First-principles data

AgCo4Ni3 [P3m1], -2.25% biaxial strain in the (0001) plane, other dimensions held / HSEsol (remark: doubtful: the cells may be in different spin or electronic states, so their differences needn't come from the stated change) / net magnetic moment μ 1.27 μB per atom
Ni₂Fe [#164] / r²SCAN / net magnetic moment μ 1.39 μB per atom [experimental value: Ni2Fe (alloy, Fm-3m): saturation moment per atom 1.444 μB (2 K, SQUID)]
Co4Pt3Mn2 [C2/m], -3.6% biaxial strain in the (001) plane, other dimensions held / HSE06 / net magnetic moment μ 1.82 μB per atom
PtNO₂F₆ [#65], external pressure of 8 GPa / TM / net magnetic moment μ 0.10 μB per atom
TiCoCl₆ [#148] / PBE0 / net magnetic moment μ 0.38 μB per atom
AlCoCuMn [#216] / HSE12s / net magnetic moment μ 1.50 μB per atom
Ag₃Pt₆Rh [#156] / AM05 / net magnetic moment μ 0.02 μB per atom
PtRh₅Fe₂ [#139], (001) in-plane biaxial strain of +3% / optB86b-vdW / net magnetic moment μ 0.98 μB per atom
U₂KS₆ [#71] / r²SCAN (remark: doubtful: this method may have relaxed the cell to another structure than the given one) / net magnetic moment μ 0.56 μB per atom
NiTeBr [#160], keeping the RhTeBr lattice / LDA / net magnetic moment μ 0.00 μB per atom
Cr₃Cu₂SbSe₈ [#166], parallel spin alignment / AM05 / net magnetic moment μ 0.56 μB per atom
D03 AlFe₃, +2% biaxial strain in (111), no Poisson relaxation / SCAN+rVV10 / net magnetic moment μ 1.89 μB per atom [experimental value: unstrained AlFe3 (Fm-3m): saturation moment per atom 1.3 μB]
NiCo₂Fe [#119] / PBEsol / net magnetic moment μ 1.58 μB per atom
CoFe₆Si [#123] / PBEsol / net magnetic moment μ 1.75 μB per atom
Ni₃Mn₃Fe [#1], keeping the FeMn₃Pd₃ lattice / HSE06 / net magnetic moment μ 0.24 μB per atom
Sn₂Cr [#180], (0001) in-plane biaxial strain of +0.75% / PBEsol / net magnetic moment μ 0.82 μB per atom
Mn₂LaBaS₅ [#123] / vdW-DF-cx / net magnetic moment μ 0.93 μB per atom
NiMg₄O₅ [#12], collinear up-up-down state / PBEsol+SOC / net magnetic moment μ 0.07 μB per atom
ordered Hf₁.₅Ti₀.₅Cu₃ [#38], keeping the Hf₃TiPt₆ lattice / PBEsol / net magnetic moment μ 0.09 μB per atom
CoMnVS4 [Cm], spins up-up-down / HSE06 / net magnetic moment μ 0.11 μB per atom
Pt₂CoFe [#123], keeping the MoCoPt₂ lattice / PBEsol / net magnetic moment μ 1.38 μB per atom
GdOH [#166] / WC / net magnetic moment μ 2.33 μB per atom
CoPt4 [R-3m], spins 120° spiral / LDA / net magnetic moment μ 0.00 μB per atom
Sr2RuSnO6 [P4/mmm] / LDA / net magnetic moment μ 0.02 μB per atom
Fe₂Si [#164], [0001] axis strained uniaxially by +1.6% / HSE12 / net magnetic moment μ 1.58 μB per atom
Ti₂FeSi₂ [#127], (100) in-plane biaxial strain of +1% / BEEF-vdW / net magnetic moment μ 0.18 μB per atom
FeNiLa₂Si₄ [#38] / r²SCAN / net magnetic moment μ 0.25 μB per atom
GaCoMnTi [#216], (001) in-plane biaxial strain of -1.6% / r²SCAN (remark: doubtful) / net magnetic moment μ 1.07 μB per atom
FeRuBi₂O₆ [#123] / PBEsol+SOC / net magnetic moment μ 0.56 μB per atom
tetragonal V₂ZnO₄ / WC / net magnetic moment μ 0.00 μB per atom
AlCo₂Ti [#225], keeping the TiPt₂Al lattice / LDA / net magnetic moment μ 0.25 μB per atom [experimental value: unstrained AlCo2Ti (L2_1 Heusler, Fm-3m): saturation moment per atom 0.185 μB]
MnCdSe₂ [#8], (001) in-plane biaxial strain of -0.8% / PBEsol / net magnetic moment μ 0.00 μB per atom